First-principles data

- La5Se4S [I4/mmm]: PBEsol density of states within about 0.2 eV of the Fermi level 0.580 states/eV per atom
- rhombohedral Sc$_2$Ir$_3$Sn$_2$ [No. 160]: SOGGA density of states within about 0.4 eV of the Fermi level 0.416 states/eV per atom
- tetragonal V$_8$Ir [No. 139], (110) surface, film thickness 6.3 Å: PBEsol surface energy 3.19 J/m2
- Hf$_3$TiS$_4$Se$_4$, tellurium dopant on a sulfur site (TeS) (site 4 of 4) in a sheet, substituted fraction x = 1/12: r2SCAN+rVV10 electron affinity 5.43 eV
- tetragonal MnNi$_5$P [No. 123], neutral manganese monovacancy (VMn), periodic cell with 28 atoms: HSE06 density of states within about 0.4 eV of the Fermi level 0.320 states/eV per atom, spin polarisation near the Fermi level -9.57 %, net spin moment of the cell 18.73 μB, largest spin moment on one atom 4.180 μB
- D019 Fe3Ga [P63/mmc]: MS-B86bl density of states within about 0.4 eV of the Fermi level 0.630 states/eV per atom, spin polarisation near the Fermi level -37.75 %, largest spin moment on one atom 2.401 μB; vs experiment: Fe3Ga (Fm-3m): ordered moment 1.7 μB (for Fe)
- monoclinic La$_5$P$_4$Sb [No. 12], (100) surface, film thickness 6.2 Å: r2SCAN+SOC (remark: doubtful: it includes the strain energy of another functional's geometry) surface energy 1.50 J/m2
- hexagonal FePt$_3$ [No. 194], neutral iron monovacancy (VFe), periodic cell with 24 atoms: PBEsol density of states within about 0.4 eV of the Fermi level 0.999 states/eV per atom, spin polarisation near the Fermi level -14.30 %, net spin moment of the cell 20.74 μB, largest spin moment on one atom 3.202 μB